First-principles data

We ran AM05 on cubic calcium metasilicate perovskite (under biaxial strain of -2.25% in the (001) plane) and found that its mean electron effective mass is 0.40 electron masses.

We ran RS-DDH on C30H36Br2N2S4 [P-1, triclinic] and found that its computed band gap is 2.33 eV.

We ran HSE06 on CZTS (Cu2ZnSnS4) [Ama2, orthorhombic] (+0.8% uniaxial deformation along [100]) and found that its computed band gap is 0.00 eV.

When Ga2AlNSb2 [P3m1, trigonal] is calculated with SevenNet-0 (machine-learned potential) (remark: without LO-TO splitting), the highest zone-center phonon frequency is 635 cm⁻¹.

We ran PBEsol on LaCuGa3 [I4mm, tetragonal] and found that its density of states within about 0.2 eV of the Fermi level is 0.303 states/eV per atom.

When Zr3RuZn2 [I4/mmm] (I4/mmm order with 56% unlike pairs) is calculated with MACE-MPA-0 (machine-learned potential), the formation energy is -0.37 eV per atom.

When C22H8NiO6S12 [P2_1/c, monoclinic] is calculated with rVV10 (remark: doubtful: the result may have an error that comes from the set-up or the analysis), the mean electron effective mass is 2.08 electron masses.

We ran MACE-MPA-0 (machine-learned potential) on CaSnO3 [R-3] and found that its shear modulus (Hill average) is 55.50 GPa, its Young's modulus (Hill average) is 144.6 GPa, its elastic constant C11 is 229.8 GPa, its elastic constant C12 is 112.0 GPa, its elastic constant C13 is 68.51 GPa and its elastic constant C33 is 168.5 GPa. As measured, CaSnO3 (Pnma) has a shear modulus of 88 GPa (powder, ultrasonic interferometry).

We ran r2SCAN on PtAg3 [Pm-3m] (at 8 GPa) and found that its lattice constant a is 3.987 Å, its density is 13.59 g/cm³, its mean distance to the nearest neighbour is 2.820 Å, its shortest distance from Pt to its first shell of neighbours is 2.820 Å, its longest distance from Pt to its first shell of neighbours is 2.820 Å and its change in volume is -4.925 %.

When SrNbF6 [Fm-3m, cubic] (-1.2% uniaxial deformation along [110]) is calculated with PET-OMat-S (machine-learned potential), the energy relative to the unstrained cell is 0.198 meV/atom and the uniaxial stress, positive in tension is -0.233 GPa.

We ran PBEsol on Pd2Rh2Cu [Cmcm, orthorhombic] and found that its lowest optical phonon at the zone centre (negative if imaginary) is 90.29 cm⁻¹.

We ran r2SCAN on CaB2Te4 [I4/m, tetragonal] and found that its volume is 28.5 Å³ per atom.